Compound	Space group	Case	Theory	Volume per atom [Å³/atom]	measured
Ca2HfSnTe6	P-3m1	P = 3 GPa	MACE-MPA-0 (machine-learned potential)	30.6	-
InAlO3	R3m	-3% biaxial strain in the (11-20) plane	MACE-MPA-0 (machine-learned potential)	10.9	-
AlIn2O6Sc	I4/m	P = 4 GPa	PET-OMAD-S (machine-learned potential)	10.7	-
carbon dioxide	P6222	P = 6 GPa	DFT-PBEsol	7.9	CO2 (Pa-3) at ambient pressure: volume 14.82 Å³/atom (150 K, diffraction)